First-principles data

LaPtIn (P-62m) | DFT-HSE06 | calculated bandgap energy 0.00 eV [measured: band gap 0 eV (a metal, no gap)]